According to GW (G0W0 from PBE), HfZrS2Se2 [Cm] (+0.75% uniaxial strain parallel to [001]) has a calculated energy gap of 1.21 eV.
At the PBE+D3(BJ) level, β-tin nitride (remark: without LO-TO splitting) shows a highest Γ-point phonon frequency of 750 cm^-1.
At the GGA-PBE level, Sr2CdGaBi4 [I-4m2] shows a formation energy of -0.44 eV/atom.
At the GGA-PBE level, WN [P63/mmc] shows a D_calc of 15.96 g/cm³, an average nearest-neighbor distance of 2.180 Å, a lattice constant a of 2.859 Å, a cell length c of 11.63 Å and an average W-site bond length (6 nearest neighbors) of 2.200 Å. As measured, WN (hexagonal, P-6m2) has a density of 15940 kg/m³.
According to GGA-PBEsol, lanthanum lutetium oxide [P3m1] has a Debye characteristic temperature from elastic data of 271.3 K.
According to GW (G0W0 from PBE), GaAlAs2 [P3m1] has a calculated energy gap of 1.52 eV.
At the r²SCAN+rVV10 level, LaNi2 [Fd-3m] (in the unit cell of ZrNi2) shows a density of states within about 0.2 eV of the Fermi energy of 0.589 states/eV per atom and a largest on-site spin moment of 0.000 μ_B.
At the rVV10 level, CdZn5O6 [Cm] shows a calculated energy gap of 0.32 eV.
At the r²SCAN level, Cd6SeSTe4 [C222] shows a mean atomic volume of 32.4 Å^3/atom.
At the r²SCAN level, CoTl2O4 [Cmcm] shows a magnetic moment per atom of 0.44 μ_B/atom.
According to GGA-PBE, MgZn3O4 [Pmm2] (-0.75% equibiaxial strain in (001)) (remark: doubtful) has an ε(0) of 9.1.
According to PET-OMat-S (machine-learned potential), Co2Pd2SiGe [P-6m2] (remark: not the ground state) has a softest optical mode frequency at q = 0 (negative if unstable) of 66.88 cm^-1.
According to rigid-ion Morse (force field), BaSrZr2O6 [Fm-3m] has a mean atomic volume of 14.6 Å^3/atom.
According to r²SCAN, ZrCoP [F-43m] (remark: without LO-TO splitting) has a highest Γ-point phonon frequency of 300 cm^-1.
According to r²SCAN, Ba2PbSn3O9 [P4/mmm] (at p = 10 GPa) has a (V − V_0)/V_0 of -5.253 %.
According to GGA-PBEsol, In2GaAlO6 [P-6m2] (+2% biaxial strain in the (0001) plane) has a strain energy of 8.059 meV/atom and a mean in-plane stress σ_∥ (positive = tensile) of 5.399 GPa.
According to DFT-LDA, antimony [Pm-3m] (at p = 1 GPa) has a mean atomic volume of 27.7 Å^3/atom. Experiment gives Sb (Pm-3m) at ambient pressure a volume of 31.55 Å³/atom (diffraction).
At the DFT-LDA level, Ni [Fm-3m] shows a magnetic moment per atom of 0.56 μ_B/atom. In experiments on it, the saturation moment per atom is 0.606 μB (extrapolated to 0 K).
According to GGA-PBEsol, InGaAl2O6 [R3] (-0.75% equibiaxial strain in (0001)) has a lattice constant a of 4.970 Å, a cell length c of 13.63 Å, a D_calc of 5.713 g/cm³, an average nearest-neighbor distance of 1.905 Å, a minimum distance from O to its nearest neighbors of 1.860 Å and a maximum first-shell O–neighbour separation r_max of 2.127 Å.
According to SevenNet-0+D3(BJ) (machine-learned potential), Ag2BaMgP2O8 [P-3m1] has a compression modulus of 96 GPa.
At the HSE06@PBE level, Sn4S7Se [R3m] (-1.6% equibiaxial strain in (10-10)) shows a calculated lowest direct bandgap of 1.512 eV.
At the GGA-PBE level, SnCdSeTe [P4/mmm] shows a formation energy of -0.36 eV/atom.
At the revTPSS level, Hf3Nb3C2N4 [Cm] (remark: doubtful: it includes the strain energy of another functional's geometry) shows a total energy with respect to the C2/m configuration with 50% unlike-atom pairs of -2.931 meV/atom.
At the GFN1-xTB (tight binding) level, Si7C4Ge3 [R3m] shows a density of states within about 0.4 eV of the Fermi energy of 0.265 states/eV per atom.